Simulation summary

trigonal BaCaMgF6(10-11) surface [P-31c], top layer F, then BaF (out of BaF2) and Mg, from the bulk band edges; DFT-r2SCAN; electron affinity: 0.78 eV
monoclinic Ba2NdRuO6(100) surface [C2/m], top layer O, then 2 Ba, from the bulk band edges; DFT-r2SCAN (remark: 4f levels left out); electron affinity: 2.38 eV
petedunnite (CaZnSi2O6), (110)-oriented surface, top layer O, then Zn, from the bulk band edges; DFT-HSE06; electron affinity: 2.36 eV
rock salt strontium telluride(210) surface [Fm-3m], top layer half a layer of SrTe, then SrTe, from the bulk band edges; r2SCAN+rVV10; electron affinity: 2.64 eV; vs observed: SrTe (Fm-3m): electron affinity = 2.4 eV (temperature dependence of conductivity and thermionic emission)
NdZnAsO [P4/nmm], (100) surface, ending in NdZnAsO over NdZnAsO, from the bulk band edges; DFT-r2SCAN (remark: 4f levels left out); electron affinity: 2.71 eV
tetragonal Cs3MgH5(110) surface [I4/mcm], top layer Cs, then 2 H, from the bulk band edges; DFT-r2SCAN; electron affinity: 0.18 eV
Cu2CdGeTeSe3 [Cm], (110) surface, ending in half a plane of Cd over Se, from the bulk band edges; r2SCAN+rVV10; electron affinity: 4.89 eV
La2CuSbS5 [Ima2], (100) surface, ending in half a plane of LaSbS over 2 S, from the bulk band edges; DFT-r2SCAN; electron affinity: 3.08 eV
monoclinic tristrontium tungstate(001) surface [P21/c], top layer O, then 2 Sr, from the bulk band edges; DFT-HSE06; electron affinity: 0.89 eV
rock-salt SrSe [Fm-3m], (100) surface, ending in SrSe over SrSe, from the bulk band edges; r2SCAN+rVV10; electron affinity: 2.23 eV; vs observed: SrSe (Fm-3m): electron affinity = 1.77 eV (temperature dependence of conductivity and thermionic emission)
monoclinic Ge7Si9(100) surface [Pm], top layer Ge2Si2, then Ge2Si2, Ge2Si2 and GeSi3, from the bulk band edges; DFT-r2SCAN; electron affinity: 4.14 eV
Zn2PN3 [Cmc21], (110) surface, ending in half a plane of Zn over N, from the bulk band edges; DFT-HSE06; electron affinity: 2.25 eV